Formula; Space group; Case; Theory; Remark; Maximum zone-center phonon frequency (no LO-TO splitting) [cm^-1]; experiment
Zr4RuPt3Si4; Pm; -; SevenNet-0 (machine-learned potential); without LO-TO splitting; 337; -
ordered ZnS₀.₇₅Se₀.₂₅; P3m1; -; PBEsol; without LO-TO splitting; 335; -
marcasite-type RuP₂; Pnnm; -; PBEsol; without LO-TO splitting; 509; -
RuCo2NiSi8; Cm; -; PET-OMat-S (machine-learned potential); without LO-TO splitting; 359; -
TiAl₂; Cmmm; uniaxially strained by -2.4% along [100]; PBE; without LO-TO splitting; 358; -
hexagonal CdTe; -; -; PBEsol; without LO-TO splitting; 145; CdTe (F-43m): highest zone-centre phonon 141 cm⁻¹ (Raman scattering)
ordered ZrSi₁.₅Ge₂.₅; R3m; -; PET-MAD-S 1.6 (machine-learned potential); without LO-TO splitting; 392; -
HgBa2Ca2Zn3O8; P4/mmm; -; SevenNet-0 (machine-learned potential); without LO-TO splitting; 610; -
NiO; P4₂/mmc; uniaxially strained by -2% along [100]; r²SCAN; without LO-TO splitting; 703; unstrained NiO (R-3m): highest zone-centre phonon 398.6 cm⁻¹ (295 K, infrared reflectivity)
ScPbPBr2; P-6m2; -; rVV10; without LO-TO splitting; 380; -
TaNbBi2; Imm2; -; PET-MAD-S 1.6+D3(BJ) (machine-learned potential); without LO-TO splitting; 238; -
Mg₂SiO₄; Fd3̄m; -; WC; without LO-TO splitting; 792; highest zone-centre phonon 834 cm⁻¹ (Raman)
ScInGa₂O₆; Cm; -; MACE-MPA-0 (machine-learned potential); without LO-TO splitting; 681; -
zinc blende GaN; -; under biaxial strain of +2.4% in the (110) plane, other dimensions fixed; PW91; without LO-TO splitting; 525; unstrained GaN (F-43m): highest zone-centre phonon 552 cm⁻¹
CaAl₂Si₂; P3̄m1; +2% isotropic strain within the (0001) plane; PBE; without LO-TO splitting; 351; -
rock salt TiC; -; +2% [001] uniaxial strain, lateral dimensions fixed; MEAM (force field); without LO-TO splitting; 712; -